Calculations on AlB2-type uranium diboride with PET-OMATPES (a learned potential that was trained on r2SCAN), at its own relaxed structure and not DFT's yield a volume of 11 Å³ per atom. In the lab, it shows a volume of 11.28 Å³/atom (diffraction).
With RPBE, we obtain for scheelite-type strontium molybdate (space group I4$_{1}$/a) a volume of 16 Å³ per atom. Experiment gives it a volume of 14.71 Å³/atom (diffraction).
With MS2, we obtain for δ-hafnium nitride a volume of 11 Å³ per atom. As measured, it has a volume of 11.53 Å³/atom (diffraction).
Calculations on Heusler AlTaNi$_{2}$ with r2SCAN+D4 yield a volume of 13 Å³ per atom.
Calculations on ZrCuRbSe$_{3}$ (space group Cmcm) with HSE06 hybrid DFT yield a volume of 26 Å³ per atom.
With LAK, we obtain for V2CAs (space group P63/mmc) a volume of 12 Å³ per atom.
Calculations on 3C-silicon carbide (space group F-43m) with PBE+D3 yield a volume of 10 Å³ per atom. In the lab, SiC (F-43m) shows a volume of 10.35 Å³/atom (diffraction).
Calculations on beta-gallium oxide (space group C2/m) with revPBE+D3 yield a volume of 11 Å³ per atom. Measurements on it find a volume of 10.44 Å³/atom (273 K, diffraction).
With AM05, we obtain for CuHgSe$_{2}$O$_{6}$ (space group P2$_{1}$/c) (remark: it relaxed far from the starting structure) a volume of 19 Å³ per atom. Experimentally, it has a volume of 14.51 Å³/atom (293 K, diffraction).
Calculations on rubidium hexafluorozirconate (Rb$_{2}$ZrF$_{6}$) (space group P-3m1) with DFT (PBEsol) yield a volume of 17 Å³ per atom. When Rb2ZrF6 (P-3m1) is measured, the volume is 17.60 Å³/atom (diffraction).
Calculations on Hg$_{6}$Cs$_{2}$S$_{7}$ (space group P4$_{2}$nm) with r2SCAN0 yield a volume of 28 Å³ per atom. When Hg6Cs2S7 (P42nm) is measured, the volume is 27.62 Å³/atom (215 K, diffraction).
Calculations on dysprosium(III) sulfide (Dy$_{2}$S$_{3}$) (space group Pnma) with vdW-DF2 yield a volume of 23 Å³ per atom. Measurements on it find a volume of 21.38 Å³/atom (diffraction).
Calculations on HoPO4 (space group I41/amd) with optB86b-vdW yield a volume of 12 Å³ per atom. When it is measured, the volume is 11.86 Å³/atom (diffraction).
Calculations on spinel zinc ferrite (space group Fd-3m) with r2SCAN+rVV10 yield a volume of 11 Å³ per atom. As measured, it has a volume of 10.74 Å³/atom (diffraction).
With HSE06+D3, we obtain for Fe$_{14}$Y$_{2}$B (space group P4$_{2}$/mnm) a volume of 14 Å³ per atom. When Fe14Y2B (P42/mnm) is measured, the volume is 13.54 Å³/atom (diffraction).
Calculations on chalcopyrite cadmium silicon arsenide (space group I-42d) with DFT (PBE) yield a volume of 25 Å³ per atom.
With optB88-vdW, we obtain for cerium hexaboride (CeB$_{6}$) (space group Pm-3m) a volume of 10 Å³ per atom. In the lab, it shows a volume of 10.16 Å³/atom (338 K, diffraction).
With r2SCANh, we obtain for rock-salt barium selenide a volume of 37 Å³ per atom. In experiments on it, the volume is 35.94 Å³/atom (diffraction).
Calculations on sulvanite Cu3VS4 (space group P-43m) with r2SCAN meta-GGA yield a volume of 19 Å³ per atom. As measured, it has a volume of 19.59 Å³/atom (diffraction).
With RPBE, we obtain for L12 Rh$_{3}$Ta a volume of 15 Å³ per atom. Experiment gives Rh3Ta (Pm-3m) a volume of 14.38 Å³/atom (diffraction).
Calculations on Cu$_{2}$La (space group P6/mmm) with DFT (PBE) yield a volume of 21 Å³ per atom. In experiments on it, the volume is 20.81 Å³/atom (diffraction).
Calculations on diamond (carbon) with vdW-DF3-opt2 yield a volume of 6 Å³ per atom. When it is measured, the volume is 5.67 Å³/atom (323 K, diffraction).
Calculations on NiCeC$_{2}$ (space group Amm2) with PBE+D3 yield a volume of 13 Å³ per atom.
With HSEsol, we obtain for potassium hydroxide (KOH) (space group P2$_{1}$/c) a volume of 13 Å³ per atom. Measurements on it find a volume of 14.04 Å³/atom (diffraction).